Computed values

We ran PBEsol+U on the (001) face of wolframite-type NiWO₄ (4.9 Å thick film) (remark: not the ground state) and found that its net magnetic moment μ is 0.33 μ_B/atom.
When the (001) surface of MgCuO2 (I41/amd) (9.1 Å film) is calculated with GGA-PBE, the density of states within about 0.2 eV of the Fermi energy is 0.478 states/eV per atom.
When monoclinic Ta₂W₂Mo (Cm, no. 8) is calculated with r²SCAN, the min. internuclear distance is 2.745 Å.
When cubic ZnO (F4̄3m, no. 216) is calculated with GGA-PBE, the volume per atom is 12.3 A^3/atom. When ZnO (P63mc) is measured, the volume is 11.90 Å³/atom (298 K, diffraction).
When a two-dimensional crystal of orthorhombic GaTeCl (Pnnm, no. 58) (2L) is calculated with r2SCAN+D3(BJ), the ionisation energy is 6.82 eV.
We ran rev-vdW-DF2 on the (100) face of löllingite (FeAs₂) (15.8 Å thick film) (remark: doubtful) and found that its work function Φ is 4.87 eV.
When rhombohedral HfZrNi₂Sn₂ (R3m, no. 160) is calculated with LDA, the lattice parameter a is 4.244 Å, the lattice parameter c is 20.80 Å, the mass per unit volume is 9.591 g/cm³, the average nearest-neighbor distance is 2.589 Å and the min. internuclear distance is 2.579 Å.
When a neutral In vacancy in hexagonal Ti₄InAlC₂ (P6̄m2, no. 187) (32-atom cell, μi = μi(pure element)) is calculated with PBE+rVV10L (remark: doubtful: it includes the strain energy of another functional's geometry), the defect formation energy is 2.16 eV.
We ran PBE+D3(BJ) on a neutral Se vacancy (next to 3 Ge) in SnGeSe4 (P-3m1) (24-atom cell) and found that its density of states within about 0.4 eV of the Fermi energy is 0.289 states/eV per atom.
When the (112̄0) face of trigonal Ba₂SrSi₆ (P3̄m1, no. 164) (8.0 Å thick film) is calculated with GGA-PBEsol, the surface energy γ is 0.63 J/m2.
When the (10-10) surface of wurtzite InAs (P63mc) (7.5 Å film) is calculated with WC, the ionisation energy is 4.93 eV. In the lab, InAs (F-43m) shows an ionisation energy of 5.42 eV.
We ran GGA-PBEsol on tetragonal Zn₄Te₂SeS (P4̄2m, no. 111) and found that its hole effective mass (harmonic mean over directions) is 0.206 m_e, its isotropic shear modulus μ (Hill approximation) is 27.19 GPa, its Young's modulus E in the Hill approximation is 70.77 GPa, its highest zone-center phonon frequency of the computed cell is 268.6 cm⁻¹, its ΔE_mix vs. P4̄3m Zn₄Se₃S and P4̄3m Zn₄Te₃S is 12.92 meV/atom and its ν (Hill average) is 0.301.
We ran GGA-PBE on the (010) face of monoclinic Li₂TaSbN₄ (C2/m, no. 12) (7.7 Å thick film) and found that its work function Φ is 5.03 eV.
When the (101̄0) face of hexagonal NaBaP (P6̄2m, no. 189) (20.4 Å thick film) is calculated with GGA-PBE, the ionisation energy is 2.31 eV.
When a neutral Cu vacancy (9-fold site) in Hf3Cu4Ge2 (P-62m) (27-atom cell, from the pure elements) is calculated with MACE-MPA-0 (machine-learned potential), the defect formation energy is 1.19 eV.
We ran PET-OMAD-S (machine-learned potential) on the (010) face of monoclinic Ag₃In₂BiO₆ (C2/m, no. 12) (10.2 Å thick film) and found that its surface energy γ is 0.82 J/m2.
We ran LDA on a neutral Cs vacancy in orthorhombic CsCl (Cmmm, no. 65) ((110)-oriented, in-plane biaxial strain of -3%, supercell size 32 atoms) and found that its computed width of the largest electronic gap close to EF is 5.047 eV and its computed ε(lowest unoccupied) − ε(highest occupied) is 0.000 eV. In experiments on undoped CsCl (Pm-3m), the band gap is 8.4 eV (approximate, exciton absorption not clearly separated, optical absorption).
We ran MACE-MPA-0 (machine-learned potential) on triclinic TiSnGeSiO₈ (P1, no. 1) and found that its volume per atom is 19.0 A^3/atom.
We ran PET-MAD-S 1.6 (machine-learned potential) on the (101) surface of gamma-TiAl (P4/mmm) (11.5 Å film) and found that its surface energy γ is 1.87 J/m2.
We ran HSE06@PBE on a slab model of the (110) surface of InP (thickness of about 10 Å, with substitution of the outermost P by N) and found that its E_vac − E_CBM is 5.05 eV.
When Au2CuSn (P4mm) is calculated with PET-OMAD-S (machine-learned potential), the formation enthalpy is -0.03 eV atom⁻¹.
When the (111) face of Cu3Au-type La₃In (11.7 Å thick film) is calculated with GGA-PBEsol (remark: doubtful: it includes the strain energy of another functional's geometry), the surface energy γ is 0.96 J/m2.
When a neutral As vacancy (site 5 of 5) in InAl5PAs5 (Cm) (36-atom cell, from the pure elements) is calculated with MACE-MPA-0 (machine-learned potential), the defect formation energy is 2.70 eV.
When the (010) face of sinoite (Si₂N₂O) (5.5 Å thick film) is calculated with MACE-MPA-0 (machine-learned potential), the surface energy γ is 1.93 J/m2.